Fr₅Br₄I (space group No. 71)
functional: HSEsol
computed lowest direct bandgap: 4.374 eV

indium gallium phosphide (InGa₂P₃) (space group No. 5), (100) surface plane, 11.8 Å film
functional: r2SCAN+D3(BJ)-ATM+SOC
computed lowest direct bandgap: 1.544 eV

yttrium copper sulfide (YCuS₂) (space group No. 19)
functional: HSE
computed lowest direct bandgap: 2.109 eV

barium aluminum sulfide (BaAl₂S₄) (space group No. 125), (100) surface plane, 15.3 Å film
functional: GGA-PBEsol
computed lowest direct bandgap: 3.593 eV
measured: bulk BaAl2S4 (cubic, Pa-3): band gap 4.1 eV

Ge₂STe (space group No. 11), (100) surface plane, 5.8 Å film
functional: HSE
remark: doubtful: the cell's symmetry or starting geometry may have kept it from a lower structure
computed lowest direct bandgap: 1.421 eV

RuSeTe (space group P21/c), (010) surface, 12.3 Å film
functional: MGGAC
computed lowest direct bandgap: 0.939 eV

ScNaGe₂O₆ pyroxene, (001) surface plane, 10.7 Å film
functional: HSE
computed lowest direct bandgap: 3.421 eV

lanthanum lutetium oxide (LaLuO₃) (space group No. 156), (112̄0) surface plane, 5.6 Å film
functional: HSE06@PBE
computed lowest direct bandgap: 4.421 eV
measured: bulk LaLuO3 (perovskite, Pnma): optical gap 5.6 eV

Ca3SnSe4 (space group P4/mmm)
functional: HSE
computed lowest direct bandgap: 0.706 eV

hafnium zirconium titanium sulfide (Hf₂ZrTi₂S₁₀) (space group No. 12)
functional: HSE06+D3(BJ)
computed lowest direct bandgap: 1.343 eV

Ag2HgSnS3Te (space group Cm), (010) surface, 16.3 Å film
functional: HSE
computed lowest direct bandgap: 1.508 eV

gallium aluminum antimonide (GaAlSb₂) (space group No. 31)
functional: r²SCAN
computed lowest direct bandgap: 0.783 eV

yttrium scandium indium nitride (YScInN₃) (space group No. 59)
functional: HSE
computed lowest direct bandgap: 2.308 eV

Ga3Al2P3Sb2 (space group R3m), (11-20) surface, 8.1 Å film
functional: HISS+SOC
computed lowest direct bandgap: 2.067 eV

BiAs₃Se₆ (space group No. 11), (010) surface plane, 7.7 Å film
functional: WC
computed lowest direct bandgap: 0.708 eV

scandium zirconium tantalum oxide (ScZrTaO₆) (space group No. 102), (100) surface plane, 4.8 Å film
functional: HISS+SOC
computed lowest direct bandgap: 6.398 eV

beryllium zinc sulfide (BeZnS₂) (space group No. 33), (100) surface plane, 12.4 Å film
functional: GGA-PBEsol
computed lowest direct bandgap: 3.192 eV

MgCdZnTe3 (space group Cm)
functional: HSE
computed lowest direct bandgap: 2.206 eV

SrGeOSe₂ (space group No. 19), (100) surface plane, 4.6 Å film
functional: HSE
computed lowest direct bandgap: 3.387 eV
measured: bulk SrGeOSe2 (P212121): band gap 3.16 eV (UV-vis diffuse reflectance)

In2B2PAs3 (space group Cm), (010) surface, 5.6 Å film
functional: HSE
computed lowest direct bandgap: 0.673 eV

magnesium hexafluorostannate (MgSnF₆) (space group No. 148)
functional: OFR2
computed lowest direct bandgap: 5.385 eV

CdBa₂B₂O₆, slab model of the (100) surface, about 8 Å thick, with Sr for the outermost Ba
functional: HSE
computed lowest direct bandgap: 4.213 eV

francium gold bromide (Fr₅AuBr₄) (space group No. 139)
functional: HISS
computed lowest direct bandgap: 2.999 eV
hole effective mass (harmonic mean over directions): 0.724 m0

Ga₅N₂P₂As (space group No. 44)
functional: HISS
computed lowest direct bandgap: 1.716 eV
hole effective mass (harmonic mean over directions): 0.297 m0

zirconium tin selenide (ZrSn₂Se₆) (space group No. 148), two-dimensional (2D) nanosheet, 3 layers
functional: BEEF-vdW
computed lowest direct bandgap: 0.490 eV

indium aluminum phosphide (In₂Al₃P₅) (space group No. 160), (112̄0) surface plane, 8.0 Å film
functional: r²SCAN
computed lowest direct bandgap: 1.896 eV

Pb₂SeTe (space group No. 141), (101) surface plane, 11.2 Å film
functional: TASK
computed lowest direct bandgap: 1.776 eV
measured: bulk PbSe0.5Te0.5 (alloy, Fm-3m): band gap 0.3 eV (300 K, optical gap)

YIrO4 (space group P21/c), (001) surface, 7.2 Å film
functional: HSE
computed lowest direct bandgap: 0.771 eV

KNa2P (space group Pmmn), (100) surface, 14.7 Å film
functional: GGA-PBEsol
computed lowest direct bandgap: 0.372 eV

Mo₂TiS₃Se₃ (space group No. 8), two-dimensional (2D) nanosheet, 2 layers
functional: HSE06+D3
computed lowest direct bandgap: 0.845 eV

Zn₄CdSe₄Te (space group No. 160), (112̄0) surface plane, 8.2 Å film
functional: r²SCAN
computed lowest direct bandgap: 2.062 eV

Sn2SSe3 (space group Cm), sheet, 1 layer
functional: GW (G₀W₀@PBE)
computed lowest direct bandgap: 2.224 eV